Simulation summary

Formula  Symmetry  Case  experiment  Theory  Volume [Å^3/atom]
Mn2IrB2  No. 65  -  -  r2SCAN  10.1
NaGaSTe  No. 164  -  -  HSE06+D3(BJ)  24.6
In3AlP4  No. 25  -  -  PBEsol  24.0
InAl3AsSb3  No. 8  -  -  r2SCAN+D3(BJ)  28.5
LiSrIrH6  No. 216  -  -  mBEEF  11.0
Sr3SSe2  No. 71  -  -  PBEsol+D3(BJ)  27.8
Ca2PtAuP2  P-6m2  +4.5% biaxial strain in the (001) plane  -  optPBE-vdW  22.1
BaLaTe2  No. 166  (0001) biaxial strain, ε = +1%  -  PBEsol  36.7
Nb3Mo3AlSn  No. 146  -  -  optB86b-vdW  16.9
HgMg3Se3Te  P3m1  +2.4% biaxial strain in the (11-20) plane  -  PBEsol  28.9
La2O  P63mc  -  -  MS-PBEl  25.8
Ti3Nb3C4N2  No. 99  -  -  r2SCAN  10.5
CsK3AuCl3  No. 221  (111) biaxial strain, ε = -1.5%  -  SCAN+rVV10  34.7
HfTi2InC  No. 123  -  -  SevenNet-0 (machine-learned potential)  16.4
Zr3SnO8  No. 71  -  -  LDA  12.2
calcium selenogallate  No. 111  -  CaGa2Se4 (Fddd): volume = 25.00 Å³/atom (diffraction)  PET-OMAD-S+D3(BJ) (machine-learned potential)  27.1
HfMo2Se2Te4  No. 187  -  -  rVV10  27.0
Ba3Sc4O9  R-3m  -  -  LDA  13.7
Zn4SSeTe2  I-42m  -  -  PBEsol  24.2
BeMgCd2Se4  P-42m  -  -  PBEsol  24.4
Sn2PbS2I2  C2/m  -  -  PBEsol  33.2
MgLaCu2  No. 225  (111) biaxial strain, ε = +2.4%  -  PET-OMAD-S (machine-learned potential)  20.3
ScAgTe2  No. 160  -  -  PET-OMAD-S+D3(BJ) (machine-learned potential)  26.8
Cs2KRhH6  Fm-3m  -  -  PBEsol  16.7